First-principles data

Task: estimate the r2SCAN result for Ni3Co2Si10 (space group Immm, #71) (+3% uniaxial strain along [100], other dimensions held).
Answer: E(ε) − E(0) 10.51 meV/atom and uniaxial stress (+ tensile, − compressive) 8.727 GPa

Q: What does PBEsol give for In4N3As (space group Amm2, #38) (+2% biaxial strain in the (010) plane, other dimensions held)?
A: The electronic DOS in a window of about ±0.2 eV centered on the Fermi energy is 0.129 states/eV per atom.

Q: What does LDA give for ferroelectric orthorhombic hafnia?
A: The calculated VBM–CBM gap is 4.25 eV.
When HfO2 (monoclinic, P21/c) is measured, the band gap is 5.7 eV.

Task: estimate the PBE result for Pb2Ga2ZrSr (space group Amm2, #38).
Answer: calculated density 7.408 g/cm3, mean NN distance 2.957 angstrom, cell length a 4.357 angstrom, unit-cell parameter b 4.395 angstrom, length of lattice vector c 17.15 angstrom and mean Sr-site bond distance (CN = 12) 3.601 angstrom

Q: What does PET-OMAD-S (machine-learned potential) give for Zr4WC5 (space group R-3m) (+1% biaxial strain in the (0001) plane)?
A: The V/N is 12.2 A^3/atom.

Q: What does MACE-MPA-0 (machine-learned potential) give for CoFeB (space group Ima2, #46) (+3% biaxial strain in the (001) plane)?
A: The V/N is 9.2 A^3/atom.

Task: estimate the mBJ result for Ti2SrPbO6 (space group Amm2, #38) (on the lattice of BaSrTi2O6) (remark: doubtful).
Answer: hole effective mass (harmonic mean over directions) 1.087 m₀

Task: estimate the optB88-vdW result for PtCr2Se2Te4 (space group P3m1, #156).
Answer: net magnetic moment μ 0.58 μB/atom

Q: What does PET-OMat-S (machine-learned potential) give for TiZrHfN3 (space group P3m1, #156) (+1.6% uniaxial strain along [11-20])?
A: The V/N is 11.3 A^3/atom.

Q: What does PBE+D3 give for an atomically thin sheet of germanium selenide (+1% biaxial strain in its plane)?
A: The E(ε) − E(0) is 1.451 meV/atom and the mean in-plane 2D stress (positive = tensile) is 0.392 N/m.

Task: estimate the HSE06@PBE result for 2H-tungsten diselenide (-0.75% biaxial strain in the (0001) plane).
Answer: calculated VBM–CBM gap 1.28 eV
As measured, unstrained WSe2 (P63/mmc) has a band gap of 1.2 eV (indirect).

Task: estimate the PET-OMAD-S (machine-learned potential) result for hexagonal cesium magnesium chloride (space group P63/mmc, #194) (-1.5% biaxial strain in the (0001) plane).
Answer: E(ε) − E(0) 1.527 meV/atom and ⟨σ∥⟩ (tension positive) -0.621 GPa

Task: estimate the PBEsol result for Cd3Ni (space group Pm-3m, #221) (on the lattice of PdCd3).
Answer: B0 74 GPa

Q: What does PBE give for B3 hafnium nitride (-1.2% biaxial strain in the (001) plane)?
A: The electronic DOS in a window of about ±0.2 eV centered on the Fermi energy is 0.320 states/eV per atom, the ⟨vF⟩ is 7.416 10⁵ m/s, the E(ε) − E(0) is 4.088 meV/atom and the ⟨σ∥⟩ (tension positive) is -3.757 GPa.

Q: What does SCAN give for AlIn3Cu4O8 (space group P2/m, #10) (at 2 GPa)?
A: The calculated VBM–CBM gap is 0.89 eV.

Q: What does SevenNet-l3i5 (machine-learned potential) give for Ni9Fe2Mn (space group P4/mmm, #123) (+1.5% biaxial strain in the (110) plane)?
A: The V/N is 11.3 A^3/atom.

Task: estimate the PBEsol result for B2 VRu (space group Pm-3m) (+2% biaxial strain in the (001) plane) (remark: without LO-TO splitting).
Answer: highest Γ-point phonon frequency 99 cm⁻¹

Task: estimate the PET-MAD-S 1.6 (machine-learned potential) result for silicon-III.
Answer: V/N 18.4 A^3/atom
Measurements on it find a volume of 18.26 Å³/atom (diffraction).

Q: What does r2SCAN give for cubic cesium hexafluoroaluminate (space group Fm-3m, #225) (+2% uniaxial strain along [111])?
A: The electron effective mass is 0.44 m₀.

Task: estimate the r2SCAN result for WZrMoHfO8 (space group P2, #3) (remark: doubtful: it includes the strain energy of another functional's geometry).
Answer: ΔHf -2.80 eV atom⁻¹

Task: estimate the PBEsol result for AlGa2P2As (space group P3m1, #156).
Answer: C13 39.30 GPa, C33 162.7 GPa and C44 41.59 GPa

Q: What does PBE+D3(BJ) give for MoWS4 (space group P-6m2, #187) (+2.4% uniaxial strain along [0001])?
A: The calculated VBM–CBM gap is 0.95 eV.
When unstrained MoWS4 (alloy, P63/mmc) is measured, the band gap is 1.4 eV (photoluminescence at ambient conditions).

Q: What does MACE-MPA-0 (machine-learned potential) give for NaCl-type yttrium phosphide?
A: The B0 is 93 GPa.

Q: What does PBEsol give for LiIn (space group Pm-3m)?
A: The electronic DOS in a window of about ±0.2 eV centered on the Fermi energy is 0.290 states/eV per atom and the ⟨vF⟩ is 12.42 10⁵ m/s.